Q: What does SOGGA give for Pt2AgAu in No. 10 (+1% isotropic strain within the (001) plane)?
A: The density of states within about 0.2 eV of the Fermi level is 0.540 states/eV per atom, the mean Fermi velocity is 5.711 10⁵ m/s, the energy relative to the unstrained cell is 3.656 meV/atom and the mean in-plane stress, positive in tension is 3.519 GPa.

Q: What does MACE-MPA-0 (machine-learned potential) give for YPt2Cu3 in No. 44?
A: The shear modulus (Hill average) is 48.91 GPa, the Young's modulus (Hill average) is 130.1 GPa, the Poisson's ratio (Hill average) is 0.330, the longitudinal speed of sound in a polycrystal is 4.109 km/s, the transverse speed of sound in a polycrystal is 2.071 km/s and the elastic Debye temperature is 272.9 K.

Q: What does DFT-HSE06 give for ordered NaCl0.5Br0.5 in No. 166?
A: The calculated band gap is 5.47 eV.

Q: What does MS1 give for CsBaCl3 in No. 127?
A: The volume is 41.2 Å³ per atom.

Q: What does GFN1-xTB (tight binding) give for GaAl2BAs4 in No. 160?
A: The lowest optical phonon at the zone centre (negative if imaginary) is 32.41 cm⁻¹.

Q: What does mTASK give for Mg3ZnSi4As8 in No. 1?
A: The calculated band gap is 2.37 eV.

Task: estimate the SOGGA11 result for bismuth oxysulfide in No. 164 (ε_biax = +2% in the (0001) plane, all other strains zero) (remark: without LO-TO splitting).
Answer: highest zone-center phonon frequency 370 cm⁻¹

In experiments on PtTe2 (P-3m1), the volume is 24.43 Å³/atom (diffraction).
Q: What does rSCAN give for platinum ditelluride in No. 164?
A: The volume is 26.0 Å³ per atom.

Experimentally, unstrained GaAs (F-43m) has a highest zone-centre phonon of 268.2 cm⁻¹ (far-infrared ellipsometry).
Q: What does GFN1-xTB (tight binding) give for gallium arsenide in No. 136 (ε_biax = +3.6% in the (001) plane, all other strains zero) (remark: without LO-TO splitting)?
A: The highest zone-center phonon frequency is 204 cm⁻¹.

Q: What does SevenNet-0+D3(BJ) (machine-learned potential) give for BaHfAs2O8 in No. 12 (remark: without LO-TO splitting)?
A: The highest zone-center phonon frequency is 909 cm⁻¹.

Q: What does DFT-HSE06 give for Ti3Ta3C2N4 in No. 156?
A: The density of states within about 0.4 eV of the Fermi level is 0.268 states/eV per atom.

Q: What does PET-OMAD-S (machine-learned potential) give for GaAl3N3As in No. 6?
A: The formation energy is -0.71 eV per atom.

Q: What does BEEF-vdW give for NbWTe4 in No. 8?
A: The formation energy is -0.22 eV per atom.

Task: estimate the DFT-PBEsol result for MoSn2 in No. 140.
Answer: elastic constant C33 261.0 GPa, elastic constant C44 79.49 GPa, Poisson's ratio (Hill average) 0.237, longitudinal speed of sound in a polycrystal 5.163 km/s, transverse speed of sound in a polycrystal 3.032 km/s and elastic Debye temperature 366.6 K

Q: What does PBEsol+SOC give for AuCu3 in No. 47?
A: The density of states within about 0.2 eV of the Fermi level is 0.297 states/eV per atom.

Q: What does DFT-PBEsol give for ordered Ga0.5Al0.5As in No. 156 (remark: without LO-TO splitting)?
A: The highest zone-center phonon frequency is 354 cm⁻¹.

Q: What does DFT-r2SCAN give for Na7SbO6 in No. 146?
A: The density is 3.476 g/cm³, the mean distance to the nearest neighbour is 2.152 Å, the lattice constant a is 6.415 Å, the lattice constant c is 15.23 Å and the mean distance from the Sb site to its 6 nearest neighbours is 2.046 Å.

Task: estimate the MACE-MPA-0+D3(BJ) (machine-learned potential) result for As4SOSe4 in No. 8.
Answer: volume 23.5 Å³ per atom

In the lab, RbICl2 (Pnma) shows a formation enthalpy of -491.3 kJ/mol (powder, reaction calorimetry with aqueous silver nitrate).
Q: What does rMS-RPBEl give for RbICl2 in P63/mmc?
A: The formation energy is -1.13 eV per atom.

Q: What does BEEF-vdW give for InGaAl2N4 in No. 12?
A: The volume is 10.0 Å³ per atom.

Q: What does DFT-r2SCAN give for wurtzite boron phosphide?
A: The highest zone-centre vibration of the computed cell is 815.8 cm⁻¹.

Task: estimate the DFT-PBEsol result for MnGeF6 in No. 2.
Answer: transverse speed of sound in a polycrystal 2.485 km/s and elastic Debye temperature 340.5 K

Task: estimate the DFT-PBEsol result for CsKRb2Li4Te4 in No. 107 (ε_biax = +1.5% in the (001) plane, all other strains zero).
Answer: calculated band gap 2.24 eV

Q: What does DFT-HSE06 give for Mg2CdSc6Hg3 in No. 65?
A: The calculated band gap is 0.00 eV.